PBEsol gives the (001) B1 ClRb surface (16.3 Å slab) a mean NN distance of 3.252 Å, a geometric slab thickness excluding atomic radii of 13.07 Å and a minimum interatomic distance of 3.238 Å.
PBEsol gives GeMnPd (space group P-62m) an electronic density of states near the Fermi level (within about 0.2 eV) of 0.307 states/eV per atom, a spin polarization near E_F of -37.54 % and a maximum spin magnetic moment on a single atom of 3.358 μ_B.
r2SCAN+SOC predicts that the V_{Ta}⁰ defect (site 1 of 2) in MoP4Ta2W (space group Amm2) (24-atom supercell, referenced to the pure elements) (remark: doubtful: it includes the strain energy of another functional's geometry) has a defect formation energy of 3.4 eV.
r2SCAN+D3(BJ) predicts that the (010) surface of ZrWGe2Si2 (space group Amm2) (4.8 Å film) has a workfunction of 4.1 eV.
r2SCAN gives the In_{Ag} defect in AgCu2 (space group P-3m1) (substituted fraction x = 1/9) a unit-cell edge length a of 2.739 Å, a c lattice constant of 6.362 Å, a doped-site bond distance d_avg, averaged over the 12 nearest neighbours of 2.747 Å and a relative variation of the volume per atom of 1.122 %.
revPBE+D3(BJ) gives Cd4Se3Te (space group P-43m) a Debye temperature from elastic constants of 149.2 K.
PBEsol predicts that Cl substituting for O (site 2 of 3) in MgZn5O6 (space group P31m) (1 in 18) has a unit-cell edge length a of 5.665 Å, a c lattice constant of 5.294 Å, a doped-site bond distance d_avg, averaged over the 4 nearest neighbours of 2.396 Å and a relative variation of the volume per atom of 3.927 %.
r2SCAN gives the Al_{Si} defect in GeO6Si2 (space group C2) (substituted fraction x = 1/8) a total spin magnetic moment of the cell of 1 μ_B and a maximum spin magnetic moment on a single atom of 0.206 μ_B.
PBE+D3(BJ) predicts that a 2D form of Bi2Se4Zn (space group R-3m) (2 monolayers) has a mean NN distance of 2.775 Å, a z_max − z_min of the atomic positions of 22.58 Å and an average spacing between neighboring layers of 12.59 Å.
PET-OMat-S (machine-learned potential) gives Al4CoRh (space group R-3m) a formation energy per atom of -0.5 eV per atom.
r2SCAN gives the (0001) beta-MoSi2 surface (space group P6222) (10.9 Å slab) (remark: doubtful: it includes the strain energy of another functional's geometry) an E_surf of 2.1 J m⁻².
rev-vdW-DF2 predicts that Bi substituting for Ge (site 1 of 2) in Ge3SiO8 (space group C2/m) (1 in 9) (remark: doubtful: it includes the strain energy of another functional's geometry) has a ΔE_sub of 4.4 eV.
PET-OMat-S (machine-learned potential) predicts that the V_{C}⁰ defect (site 3 of 3) in C5Ti8 (space group R-3m) (C-rich case, periodic cell with 26 atoms) has a defect formation energy of 1.9 eV.
HSE06 predicts that CuIn2LiTe4 (space group I-4) (at a (001) biaxial strain of +2%) has a theoretical widest band gap in the vicinity of the Fermi level of 1.453 eV and a theoretical E_LUMO − E_HOMO of 1.453 eV.
PET-OMat-S (machine-learned potential) gives Ti substituting for Mo in WMoN2 (space group Pmc21) (1 in 8) a ΔE_sub of -2.2 eV.
PBEsol predicts that the Sb_{Si} defect (site 5 of 5) in Ge2Si5Sn3 (space group Cm) (20% Sb-doped) has an electronic density of states near the Fermi level (within about 0.4 eV) of 0.304 states/eV per atom.
r2SCAN gives the Al_{Mg} defect (next to 1 S and 3 Te) in Mg3S2Te (space group P3m1) (substituted fraction x = 1/12) (remark: doubtful) a ΔE_sub of 2.3 eV.
PBE predicts that the (100) α-cristobalite O2Si surface (5.1 Å slab) has an IP of 8.5 eV. Experiment gives O2Si (amorphous) an ionisation energy of 9.4 eV.
HSE06@PBE predicts that Zn substituting for Li (site 1 of 2) in Li4NaF5 (space group I4/mmm) (1 in 20) has a theoretical widest band gap in the vicinity of the Fermi level of 6.566 eV, a theoretical E_LUMO − E_HOMO of 1.414 eV, a total spin magnetic moment of the cell of 1 μ_B and a maximum spin magnetic moment on a single atom of 0.399 μ_B.
vdW-DF-cx predicts that IrMn3 (space group P63/mmc) (remark: doubtful: it includes the strain energy of another functional's geometry) has a formation energy per atom of -0.2 eV per atom.
HSE03 predicts that the (11-20) Pb2SeTe surface (space group R-3m) (6.6 Å slab) (remark: doubtful: the step to a band edge, which was taken from another method's bands, may not hold here) has a theoretical E_g of 0.0 eV. In the lab, bulk PbSe0.5Te0.5 (alloy, Fm-3m) shows a band gap of 0.3 eV (300 K, optical gap).
PBE+D3(BJ) predicts that a 2D form of 3R-NbS2 (3 monolayers) has a cleavage energy E_cl of 0.6 J m⁻².
rev-vdW-DF2 gives Cr substituting for Pt (site 2 of 3) in Pt3SSe5 (space group P3m1) (1 in 12) a ΔE_sub of -0.4 eV.
PET-OMat-S (machine-learned potential) predicts that AsITi (space group P3m1) (remark: doubtful: it includes the strain energy of another functional's geometry) has a formation energy per atom of -0.6 eV per atom.
r2SCAN gives the Cl_{S} defect in Li3NbS4 (space group P-43m) (substituted fraction x = 1/16) a total spin magnetic moment of the cell of 0.999 μ_B and a maximum spin magnetic moment on a single atom of 0.651 μ_B.
r2SCAN+rVV10 predicts that W3MoO12 (space group P4mm) has a theoretical widest band gap in the vicinity of the Fermi level of 0.475 eV and a theoretical E_LUMO − E_HOMO of 0.475 eV.
HSE06@PBE gives the (010) GaNbO4 surface (space group Cmmm) (6.7 Å slab) an EA of 3.6 eV.
PBE gives the V_{S}⁰ defect in Cd2SSe (space group P3m1) (supercell of 36 atoms) an average outward movement of the atoms coordinating the defect site of -0.255 Å and a maximum host-atom displacement of 0.928 Å.
PBEsol predicts that cubic perovskite CsCdBr3 (space group Pm-3m) has an arithmetic mean of the Voigt and Reuss shear moduli of 13.61 GPa, a Hill-averaged Young's modulus of 35.44 GPa, a C11 of 54.70 GPa, a C12 of 17.33 GPa, a C44 of 10.99 GPa and a ν_VRH of 0.302. Measurements on CsCdBr3 (P63/mmc) find a shear modulus of 4.5 GPa (G44 = G55, approximate).
MEAM (force field) gives the (100) AuCd-type MoPt surface (4.5 Å slab) an E_surf of 2.3 J m⁻².
PET-MAD-S 1.6 (machine-learned potential) predicts that AsIn has a mean atomic volume of 28 Å^3/atom. Experiment gives it a volume of 27.79 Å³/atom (diffraction).
r2SCAN+D3(BJ) predicts that a 2D form of CdI2-type O2Pt (thickness 1 layer) has an EA of 5.3 eV.